First-principles data

NbIrSn (F-43m) by r2SCAN -> formation energy -0.65 eV per atom
Sr2I3Br (Pmc21) by r2SCAN+rVV10 -> density 4.39 g/cm³, cohesive energy 3.67 eV/atom
AgAuBr₂ (C2/m) by r2SCAN -> density-of-states mass of the electrons 0.92 mₑ, electron mass in the lightest direction 0.32 mₑ, electron mass in the heaviest direction 2.04 mₑ, electrons' distance to the next band at their edge 1.52 eV, density-of-states mass of the holes 1.10 mₑ, hole mass in the lightest direction 0.46 mₑ
SrAg2Si2 (I4/mmm) by isotropic Eliashberg theory in PBEsol -> superconducting temperature by isotropic Eliashberg theory 0.0 K
Ca2AgCl5 (Cm) by r2SCAN+rVV10 -> formation energy -2.23 eV per atom
clinopyroxene CaGe₂O₆Zn by HSE06 -> calculated band gap 4.50 eV
Lu₃Na₇O₁₂Ti₂ (P2) by HSE06 -> calculated least direct gap 4.96 eV, density 5.52 g/cm³
LaPdGe (Pnma) by PBEsol -> mean linear thermal expansion at 300 K in the full quasi-harmonic approximation by PBEsol 17.6 10⁻⁶/K, share of the other modes' expansion at 300 K that stiffening modes cancel, by PBEsol 0.0 %
HMoO₅TlZn (Pnma) by r2SCAN+rVV10 -> volume 13.3 Å³ per atom
rutile F₂Mg (P4₂/mnm) by r2SCAN -> highest zone-centre line's slope with pressure 7.23 cm⁻¹ per GPa, highest zone-centre line's Grüneisen parameter 1.46, slope with pressure of the highest Raman-active line 7.23 cm⁻¹ per GPa, least Grüneisen parameter of a zone-centre line above 50 cm⁻¹ -5.91, bulk modulus under hydrostatic pressure 105 GPa, highest vibration at Γ, without the longitudinal shift 517 cm⁻¹ [measured: highest zone-centre phonon 515 cm⁻¹ (polarized Raman scattering at room temperature)]
Au₂LiPS₄ (I222) by derived from perturbation theory for the dielectric response (r2SCAN) -> birefringence within the layers 0.074
half-Heusler LiMgSb by PBEsol -> calculated least direct gap 1.74 eV
PrMgPdZn3 (R3m) by r2SCAN -> formation energy -0.45 eV per atom
HfIr₂ (P6₃/mmc), wavelength: 450, thickness: 10 by PBE, from the optical spectrum -> plasma energy of the free electrons 2.91 eV
PbTi (P6/mmm) by a learned potential, which relaxed it where DFT didn't -> volume, as a learned potential alone relaxes it 23.11 Å³ per atom, formation energy, as a learned potential alone relaxes it -0.068 eV per atom, energy above rivals, as a learned potential alone relaxes it 70 meV per atom
Ba₃O₆W (Fm3̄m) by r2SCAN -> formation energy -2.83 eV per atom